First-principles data

## BeAl2SiO6 [P-1]
r²SCAN results
bulk modulus: 213 GPa

## Sr3AlN3 [P2_1/c, No. 14]
r2SCAN+rVV10 results
bulk modulus: 75 GPa

## CaLaTe2 [P4/mmm, No. 123]
r2SCAN+rVV10 results
bulk modulus: 52 GPa

## La2IrSi3 [Fddd, No. 70]
r2SCAN+rVV10 results
bulk modulus: 106 GPa

## Ta2NbCdP2S2 [Pmn21]
r²SCAN results
bulk modulus: 94 GPa

## Fe3Co2As4 [P42/m]
r²SCAN results
bulk modulus: 87 GPa

## CsTh4Al3Si7 [P-6m2, No. 187]
r²SCAN results
bulk modulus: 70 GPa

## Rb2Ge2S5 [C2/c, No. 15]
r2SCAN+rVV10 results
bulk modulus: 17 GPa

## AlIr2O6 [Cmmm, No. 65]
r²SCAN results
bulk modulus: 266 GPa

## MgFe17Zn8 [P4/m]
r²SCAN results
bulk modulus: 132 GPa

## BaFe2Al9 [P6/mmm, No. 191]
r²SCAN results
bulk modulus: 79 GPa
expt.: bulk modulus 75 GPa (295 K, synchrotron powder XRD to 7 GPa)

## U3Hf5C8 [C2/m]
GGA-PBEsol results
bulk modulus: 220 GPa

## Pd9Zn3B [P2_1/c, No. 14]
r²SCAN results
bulk modulus: 164 GPa

## CsLiSnS3 [P-1, No. 2]
r2SCAN+rVV10 results
bulk modulus: 17 GPa

## CsSrRu4As4 [P4/mmm]
r2SCAN+rVV10 results
bulk modulus: 65 GPa

## BaSrNF [R3m]
r2SCAN+rVV10 results
bulk modulus: 58 GPa

## KAlHfSiN4 [P2_1/m, No. 11]
r2SCAN+rVV10 results
bulk modulus: 157 GPa

## Zn5S3F4 [P2_12_12, No. 18]
r2SCAN+rVV10 results
bulk modulus: 92 GPa

## SrLaInS4 [Pnma, No. 62]
r²SCAN results
bulk modulus: 60 GPa

## Bi2Ge3Te6 [R-3m, No. 166]
r2SCAN+D4 results
bulk modulus: 34 GPa

## NaYHf8C2N8 [P2/m, No. 10]
GGA-PBEsol results
bulk modulus: 229 GPa

## YScC [R3]
r²SCAN results
bulk modulus: 74 GPa

## LuY2AlO6 [P2_1/c, No. 14]
r²SCAN results
bulk modulus: 186 GPa

## Zn2AlAsSe2 [Imm2, No. 44]
r²SCAN results
bulk modulus: 67 GPa

## KBaScPoO6 [P4/nmm, No. 129]
r²SCAN results
bulk modulus: 131 GPa

## KLaCu2Sb2S6 [Pmn21]
r²SCAN results
bulk modulus: 34 GPa

## Zr5TlB8Bi [P3m1, No. 156]
r2SCAN+rVV10 results
bulk modulus: 120 GPa

## KNbSe2 [P21/m]
r2SCAN+rVV10 results
bulk modulus: 60 GPa

## Cu5O5N [P-1, No. 2]
r2SCAN+U+rVV10 results
bulk modulus: 64 GPa

## Ba2Sc8Ir5Al3 [I4/mmm, No. 139]
GGA-PBEsol results
bulk modulus: 35 GPa

## Sr4Ca2Mn2TiGe3O18 [P-3, No. 147]
r²SCAN results
bulk modulus: 193 GPa

## Li2ZnMo2O8 [R3]
r²SCAN results
bulk modulus: 29 GPa